Simulation summary

- Hf2SSeTe2 (space group Pmm2), at 1.5 GPa: BEEF-vdW volume 28.3 Å³ per atom
- orthorhombic BCTi4 (space group Imma, #74), at 8 GPa: DFT (PBEsol) volume 12.9 Å³ per atom
- tetragonal Lu3PtRh2 (space group P4/mmm, #123): DFT (r2SCAN) volume 18.9 Å³ per atom
- tetragonal Al10Co2NbTaTi2 (space group I4/mmm, #139): DFT (PBEsol) volume 14.8 Å³ per atom
- chalcopyrite AgGaS2 (space group I-42d, #122): hybrid DFT (HSE06) volume 21.7 Å³ per atom [lab value: volume = 21.15 Å³/atom (diffraction)]
- tetragonal Al5Co2Pt2Rh (space group P4/mmm, #123): hybrid DFT (HSE06) (remark: doubtful) volume 13.2 Å³ per atom
- monoclinic CdCs4Ge2Zn (space group C2/m, #12): DFT (r2SCAN) volume 40.3 Å³ per atom
- orthorhombic Ir4ScTi2V2Y (space group C222, #21), -4.5% biaxial strain in the (001) plane: DFT (PBEsol) volume 17.2 Å³ per atom
- chalcopyrite As2MgSi: hybrid DFT (HSE06) volume 23.3 Å³ per atom
- Al5PAs4 (space group R-3m): GFN1-xTB (tight binding) volume 16.6 Å³ per atom
- 21R-CSi (space group R3m, #160), -2% uniaxial strain along [1-100]: Tersoff (force field) volume 10.2 Å³ per atom [lab value: unstrained CSi (P3m1): volume = 10.34 Å³/atom (diffraction)]
- monoclinic AsCdI (space group P2_1/m, #11), -1.5% biaxial strain in the (001) plane: rVV10 volume 34.3 Å³ per atom
- trigonal Ge10PbSn5 (space group P3m1, #156): DFT (PBEsol) volume 27.4 Å³ per atom
- rhombohedral Hg5Pb2SeTe6 (space group R3m, #160): MACE-MPA-0 (machine-learned potential) volume 30.3 Å³ per atom
- orthorhombic Al2CuIr (space group Cmme, #67), at 3 GPa: optB88-vdW volume 13.6 Å³ per atom
- orthorhombic Cd4LaZn (space group Pmma, #51): PET-OMAD-S (machine-learned potential) volume 22.4 Å³ per atom